{"formula": "tausonite (SrTiO3)", "case": "(001) plane strained biaxially by +4.5%", "xc": "DFT (LDA)", "remark": "without LO-TO splitting", "highest Γ-point phonon frequency [1/cm]": 565, "observed": "unstrained SrTiO3 (cubic perovskite, Pm-3m): highest zone-centre phonon 546.1 cm⁻¹ (single crystal, 300 K, FTIR reflectivity)"}